Simulation summary

Q: What does EAM (force field) give for Ag1 Cu2 Ni1 (P2₁/m) ((010) plane strained biaxially by -3%)?
A: The cell volume per atom is 13 A^3/atom.

Task: estimate the r2SCAN+rVV10 result for As1 Cd1 Cl1 Hg1 (P3m1) (under an applied pressure of 0.5 GPa).
Answer: average DOS within approximately ±0.2 eV of the Fermi level 0.141 states/eV per atom

Task: estimate the optB88-vdW result for K2 La2 O7 Sr3 (Immm) (+1.2% uniaxial strain parallel to [100]).
Answer: E_strain 1.063 meV/atom and uniaxial stress (tension positive) 1.442 GPa

Q: What does DFT-PBEsol give for ordered Hg₀.₅Zn₀.₅S (P6̄m2)?
A: The cell volume per atom is 22 A^3/atom.

Q: What does DFT-PBE give for Co4 Fe5 Ni1 (P4/mmm)?
A: The a is 2.855 Å, the c lattice constant is 14.12 Å, the D_calc is 8.275 g cm⁻³ and the nearest-neighbor distance averaged over all atoms is 2.460 Å.

Task: estimate the MACE-MPA-0 (machine-learned potential) result for Co5Pd3SiGe3 (P3m1).
Answer: formation energy -0.2 eV per atom

Task: estimate the PW91 result for rock salt yttrium monosulfide (Fm3̄m).
Answer: cell volume per atom 21 A^3/atom
In the lab, it shows a volume of 20.65 Å³/atom (diffraction).

Task: estimate the DFT-PBEsol result for C1 Hf1 Mo1 N1 (P6̄).
Answer: formation energy -0.7 eV per atom

Task: estimate the GW (G0W0@PBE) result for Li2CaSiO4 (I-42m) (at 10 GPa).
Answer: computed energy band gap 8.6 eV

Q: What does r2SCAN+D4 give for Bi1 Sb1 Te3 (R3m)?
A: The formation energy is -0.2 eV per atom.

Q: What does DFT-PBEsol give for cubic diamond (carbon) (+1.5% uniaxial strain parallel to [001])?
A: The minimum optical phonon frequency ω_min at the Γ point (imaginary modes negative) is 1283 1/cm, the mean high-frequency relative permittivity is 5.816, the mean long-wavelength refractive index is 2.412 and the optical birefringence (extraordinary minus ordinary) is 0.039.
When unstrained C (diamond, Fd-3m) is measured, the electronic permittivity is 5.66 (square of refractive index) and the refractive index is 2.419 (at 589 nm, yellow light). When unstrained C (graphite, P63/mmc) is measured, the size of the birefringence is 0.5 (single crystal).

Task: estimate the DFT-PBEsol result for cobalt(II) selenide (P6₃/mmc) (+1.5% uniaxial strain parallel to [0001]).
Answer: mean transverse strain ε_trans -0.471 %

Task: estimate the DFT-PBE result for Ba1 Ca2 O9 Sn3 (P4/mmm).
Answer: cell volume per atom 14 A^3/atom

Task: estimate the RPBE result for CdZnS2 (P-4m2) (+0.5% biaxial strain in the (110) plane).
Answer: E_strain 0.282 meV/atom and average in-plane stress (σxx + σyy)/2 (tensile > 0) 0.358 GPa

Q: What does GFN1-xTB (tight binding) give for Mo1 S2 Se2 W1 (P3m1)?
A: The cell volume per atom is 18 A^3/atom.

Task: estimate the SevenNet-l3i5 (machine-learned potential) result for Co2Pt2GeSi3 (Pm) (remark: without LO-TO splitting).
Answer: highest Γ-point phonon frequency 370 1/cm